According to r²SCAN+rVV10, LaNbF7 (space group P21/c) has a volume of 13.5 Å³ per atom. At the DFT-r2SCAN level, MgCo (space group Fd-3m) shows a volume of 15.2 Å³ per atom. When MgCo (Fd-3m) is measured, the volume is 15.57 Å³/atom (diffraction). At the r²SCAN+rVV10 level, BiMoO4 (space group C2/c) shows a volume of 13.2 Å³ per atom. According to rev-vdW-DF2, PoTeSe (space group P21/m) has a volume of 31.1 Å³ per atom.